How well do first-principles methods describe NaFe2O3 (P-3m1)?

Volume: calculated: r2SCAN+rVV10 10.19 Å³/atom; DFT-r2SCAN 10.3 Å³/atom | expt.: 10.42 Å³/atom (diffraction)